First-principles data

When CaTi2SnO6 in Cmc21 is calculated with r2SCAN meta-GGA, the formation energy per atom is -2.92 eV per atom. We ran r2SCAN meta-GGA on Sc3TaO7 in Cm, No. 8 and found that its net spin moment is 0.00 Bohr magnetons per atom. When W5MoO12 in P212121, No. 19 (temperature: 300, grain: 50) is calculated with Boltzmann equation in PET-MAD, on a structure that the potential relaxed and DFT didn't, the isotropic average of the lattice thermal conductivity κl at 300 K from MLP-based BTE calculations is 15.99 W/(m·K), the lattice thermal conductivity (LTC) along the highest-LTC direction, MLFF-based BTE, 300 K is 17.13 W/(m·K), the lattice thermal conductivity along the least conductive direction at 300 K (BTE, machine-learned potential) is 14.28 W/(m·K), the MLIP-based Boltzmann-transport lattice thermal conductivity anisotropy (highest/lowest direction) at 300 K is 1.20, the orientation-averaged phonon thermal conductivity at 300 K excluding phonon-isotope scattering (BTE with MLIP force constants) is 16.13 W/(m·K) and the avg. phonon linewidth/frequency (300 K, BTE, ML potential) is 0.63 %. When Cd2InBi5 in Cm, No. 8 is calculated with r2SCAN+rVV10, with independent particles, the k_film(193 nm) is 1.93, the film n at 193 nm is 0.49 and the thickness needed to block 193 nm light to OD 3 is 61 nm. When Ni2BeSi in Fm-3m, No. 225 is calculated with r2SCAN meta-GGA, the computed energy band gap is 0.00 eV. We ran r2SCAN+rVV10 on CdZn2Se3 in Cmc21, No. 36 and found that its D_calc is 5.48 g/cc, its energy above the lowest-energy combination of other phases is 5 meV per atom and its cohesive energy Ec is 2.92 eV per atom. When the (211) surface of AuCu3-type YSn3 in Pm-3m is calculated with r2SCAN meta-GGA, the electron work function is 3.90 eV. We ran r2SCAN meta-GGA on Zr4BeB7 in P-6m2, No. 187 (spin-orbit: if heavy) and found that its phonon-limited resistivity at 300 K along the most conductive direction (r2SCAN, with any spin-orbit correction) is 7.24 micro-ohm cm, its resistivity anisotropy ρ_max/ρ_min (r2SCAN, with any spin-orbit correction) is 1.16, its electrical resistivity due to phonon scattering at 77 K in the Ziman approximation, using r2SCAN with any correction for spin-orbit interaction is 0.39 micro-ohm cm, its phonon-limited TCR at 300 K is 0.504 % per K, its electron transport relaxation time τtr at 300 K (Drude model, r2SCAN, incl. any SOC correction) is 27.6 fs and its Drude plasma energy at the r2SCAN level, with any correction for the spin-orbit interaction is 4.83 eV. When PbBi2Si3O9(TeO3) in P213, No. 198 is calculated with r2SCAN meta-GGA, the net spin moment is 0.00 Bohr magnetons per atom. We ran r2SCAN meta-GGA on Re2IrB6 in Cmcm, No. 63 and found that its modulus of rigidity (G) is 242 GPa and its Young's modulus (Y) is 586 GPa. When MgCuSn in F-43m is calculated with r2SCAN, for the best-conducting or the mean polarisation, the energy of the first plasmon for the polarisation of highest conductivity or averaged over polarisations is 2.03 eV. When Ca5Zn4V6O24 in I4122, No. 98 is calculated with r2SCAN+U, the V/N is 12.3 A^3/atom. We ran r2SCAN meta-GGA on V3B8 in Fmmm, No. 69 (spin-orbit: if heavy) and found that its α²F-weighted log-average phonon energy from r2SCAN, including any correction for SOC is 46.1 meV, its clean-limit λL (r2SCAN, SOC-corrected where applicable) is 58 nm, its r2SCAN superconducting coherence length in the clean limit, including any spin-orbit correction is 1796 nm and its product λ⟨ω²⟩ of EPC constant and mean square phonon frequency in r2SCAN, with any SOC correction is 1100 meV². When KLaNi4P4 in P4/nmm is calculated with r2SCAN meta-GGA, the rms electron velocity at the Fermi level is 4.07 10⁵ m/s, the a-axis plasma frequency is 4.87 eV, the unscreened plasma frequency along b is 4.87 eV, the c-axis plasma frequency is 0.48 eV and the ratio of the second-smallest to the smallest plasma frequency is 10.0. We ran r2SCAN meta-GGA on TaWC2 in P63/mmc, No. 194 and found that its formation energy per atom is -0.24 eV per atom. We ran HSE06+D3 on C5H8ON2F4 in C2/c, No. 15 and found that its V/N is 9.3 A^3/atom. In experiments on it, the volume is 9.04 Å³/atom (93 K, diffraction). When Ca3CoN3 in P63/m, No. 176 (start: r²SCAN) is calculated with G₀W₀@r2SCAN, the G0W0 quasiparticle band gap (r2SCAN starting point) is 1.55 eV, the smallest direct QP gap between same-spin bands from single-shot GW on r2SCAN is 1.64 eV, the CBM exchange splitting ΔEex (G₀W₀/r²SCAN) is 0.00 eV and the spin splitting ΔE_VBM (G₀W₀/r²SCAN) is 0.00 eV. We ran r2SCAN meta-GGA on LiYAlVN4 in I-4 and found that its D_calc is 4.08 g/cc, its energy above the lowest-energy combination of other phases is 76 meV per atom and its cohesive energy Ec is 5.47 eV per atom. We ran r2SCAN+rVV10 on the (111) face of NaZn2Cr2O10H3 in C2/m, No. 12 (ISPIN = 1) (remark: may be polar) and found that its surface energy γ is 0.77 J/m2. We ran r2SCAN meta-GGA on CoTiSe in R3m, No. 160 and found that its formation energy per atom is -0.43 eV per atom. When SrCo2Al9 in P6/mmm, No. 191 is calculated with r2SCAN meta-GGA, the computed energy band gap is 0.00 eV. Experimentally, it has a band gap of 0 eV (a metal, no gap). When CsRbAgTaTe4 in P-1 is calculated with r2SCAN+rVV10, the modulus of rigidity (G) is 8 GPa and the Young's modulus (Y) is 20 GPa. When Ba2OSe in P3121 is calculated with Meep, on r2SCAN+rVV10 with the gap of HSE06, the wire-grid polarizer extinction ratio at 193 nm is 31.4 dB and the transmission of the wire grid at 193 nm is 28 %. When ThMo6S8 in R-3, No. 148 is calculated with r2SCAN meta-GGA, the formation energy per atom is -1.10 eV per atom. When KCo2Te2 in Cmmm, No. 65 (double counting: fixed, bands: r2scan, kelvin: 600, wavelength: 5000) is calculated with r2SCAN+DMFT at 600 K with no U on the anions and a fixed double counting (remark: as a metal, which may be false), the band gap in the paramagnetic state (DMFT optics) is 0.0 eV, the DMFT-calculated reflectivity R at λ = 5000 nm is 78 %, the DMFT absorption coefficient at 5000 nm is 18.0 per μm, the DMFT optical spectral weight below 0.5 eV relative to band theory is 89 %, the α_sol (flat surface, DMFT) is 66 % and the T_vis of a 10 nm metal film from DMFT is 66 %. When V3BC2 in Cmcm, No. 63 is calculated with r2SCAN meta-GGA, the net spin moment is 0.00 Bohr magnetons per atom. When ordered ScGa0.5Al2.5 in P4/mmm, No. 123 (spin-orbit: if heavy) is calculated with r2SCAN meta-GGA, the ρ(300 K) for 8 nm × 8 nm wire (r2SCAN, SOC-corrected where applicable) is 27.2 micro-ohm cm and the ρph(300 K) × density is 26.9 μΩ cm g/cm³. We ran r2SCAN meta-GGA on pyrochlore Tl2Ru2O7 (remark: the magnetic order is undecided) and found that its site magnetic moment (max.) is 1.11 μB and its magnetisation μ0M is 0.00 T. We ran HSE06+D3 on In2TeS4 in I4/m, No. 87 and found that its net spin moment is 0.00 Bohr magnetons per atom. When ordered MoTe1.5Se0.5 in P63/mmc, No. 194 (temperature: 300) is calculated with Boltzmann equation in r2SCAN+rVV10, the average κL at 300 K (BTE, r2SCAN) is 15.51 W/(m·K), the lattice thermal conductivity along the least conductive direction at 300 K (BTE, r2SCAN) is 2.08 W/(m·K), the r2SCAN Boltzmann-transport lattice thermal conductivity anisotropy (highest/lowest direction) at 300 K is 10.70, the average phonon broadening relative to mode frequency at 300 K from the BTE with the r2SCAN functional is 0.40 % and the fractional contribution of intermode tunnelling to κph at T = 300 K from the phonon Boltzmann equation in r2SCAN is 0.90 %. When rhombohedral Lu6MoO12 is calculated with r2SCAN, Reuss's bound at 300 K, the r2SCAN Reuss-averaged bulk modulus at 300 K is 157.7 GPa. We ran r2SCANh on NiGe2SiO7 in P1, No. 1 and found that its computed smallest direct band-gap energy Eg,dir is 4.60 eV, its computed band-gap energy (incl. SOC) is 4.55 eV, its D_calc is 5.00 g/cc and its energy above the lowest-energy combination of other phases is 59 meV per atom.